First-principles data

CaGeSi (Cm); PBE; a-axis lattice constant: 6.796 Å; unit-cell edge length b: 3.923 Å; c-axis lattice parameter: 5.740 Å
barium iron tantalate (Ba2FeTaO6) (P4/mmm); PBEsol; a-axis lattice constant: 3.990 Å; c-axis lattice parameter: 8.335 Å
Ag2Sb2TeSe3 (I4/mmm); r2SCAN; mean atomic volume: 24.6 Å3/atom
cuprite red copper oxide, neutral vacancy on the O sublattice, O-rich limit, 24-atom supercell; LDA (remark: doubtful: it includes the strain energy of another functional's geometry); ΔE_f: 3.35 eV
aurostibite (gold diantimonide), As incorporated on the Sb sublattice, substitution level 1/16; SevenNet-l3i5 (machine-learned potential); ΔE_sub: 0.27 eV
WSnS2Se2 (P3m1), Mo incorporated on the W sublattice, substitution level 1/4; optB88-vdW; density of states within about 0.4 eV of the Fermi energy: 0.244 states/eV per atom
Pt3SSe5 (P31m), 2D slab, N = 2 layers; PBE+D3(BJ); energy of cleavage: 0.68 J/m^2
Mg2SnSiN4 (I-4), Sb incorporated on the Si sublattice, substitution level 1/4; PBE; calculated maximum bandgap in the neighbourhood of the Fermi energy: 1.506 eV; calculated energy gap between occupied and unoccupied states: 0.000 eV
Al3BN4, sheet; rSCAN; E_vac − E_CBM: 2.17 eV
4H-metallic silver (0001) (P6_3/mmc), 11.8 Å thin film; LDA; density of states within about 0.2 eV of the Fermi energy: 0.284 states/eV per atom
MgZnO2 (11-20) (R3m), 9.8 Å thin film; HSE06@PBE; IP: 7.01 eV
PtCu2 (I4/mmm); PBE; density of states within about 0.2 eV of the Fermi energy: 0.365 states/eV per atom; average Fermi velocity: 8.062 10⁵ m/s
CdAlInO4 (Imma); LDA (VWN) (remark: doubtful: it includes the strain energy of another functional's geometry); alloy formation enthalpy from the Fd-3m parent compounds CdIn2O4 and CdAl2O4: 32.04 meV per atom
ScInAlN3 (P3m1); PBEsol; mean atomic volume: 10.7 Å3/atom
tausonite (strontium titanium trioxide), neutral antisite Ti on the Sr sublattice, pure-element reservoirs, 40-atom supercell; SevenNet-0 (machine-learned potential); ΔE_f: 4.55 eV
zinc tin trioxide (ZnSnO3) (R32), neutral vacancy on the Sn sublattice, pure-element reservoirs, 40-atom supercell; MACE-MPA-0+D3(BJ) (machine-learned potential); ΔE_f: 9.25 eV
barium zirconium oxide (BaZrO3) (I4/mcm); SevenNet-l3i5+D3(BJ) (machine-learned potential); heat of formation: -3.32 eV per atom [experiment: BaZrO3 (Pm-3m): formation enthalpy -1780 kJ/mol (298 K, Barin's thermochemical tables)]
SnPt2S2TeSe3, 2D slab; r2SCAN; heat of formation: -0.43 eV per atom
Hf3S5Se (R3), 2D slab, N = 2 layers; r²SCAN+D3(BJ); average nearest-neighbor distance: 2.548 Å; thickness between the outermost atoms: 9.013 Å; mean interlayer d-spacing: 5.978 Å
Sn3S5Se (Cm); PBEsol+D3(BJ); calculated VBM–CBM gap: 0.95 eV
ThCr2Si2-type ScCo2Si2 (100), 3.7 Å thin film; LDA; calculated VBM–CBM gap: 0.00 eV
CoNiO3 (R-3), neutral Li interstitial, 40 atoms per supercell; PBEsol; greatest distance moved by any host atom: 0.157 Å
YPbPS (P4/mmm); optB88-vdW; density of states within about 0.2 eV of the Fermi energy: 0.062 states/eV per atom
BiSb3SeTe5 (Cm), neutral antisite Se on the Sb sublattice (site 2 of 3), 30 atoms per supercell; LDA; calculated energy gap between occupied and unoccupied states: 0.000 eV
Au4PbSiP4 (Amm2); LDA; heat of formation: -0.03 eV per atom
FeCoPt (P3m1); PBEsol; a-axis lattice constant: 2.650 Å; c-axis lattice parameter: 6.206 Å; mass density: 13.63 g/cm^3; average nearest-neighbor distance: 2.491 Å; minimum distance between any two atoms: 2.412 Å
YSc2AlN4 (R3m); PET-MAD-S 1.6 (machine-learned potential); mean atomic volume: 11.3 Å3/atom
CsCl-type MgPd (Pm-3m); PBE; mean atomic volume: 16.1 Å3/atom [experiment: volume 15.19 Å³/atom (diffraction)]
BC2N (Pmm2), neutral antisite B on the C sublattice (next to 2 C and 2 N), pure-element reservoirs, 32-atom supercell; PBE; ΔE_f: -1.13 eV
A7 elemental antimony, neutral H interstitial, 32 atoms per supercell; PBE (remark: doubtful); density of states within about 0.4 eV of the Fermi energy: 0.252 states/eV per atom
Ta3Nb3Sn2 (Pmm2); PET-MAD-S 1.6 (machine-learned potential); mean atomic volume: 18.6 Å3/atom
B1 yttrium(III) nitride (110), 5.2 Å thin film; PBE; electron work function: 2.82 eV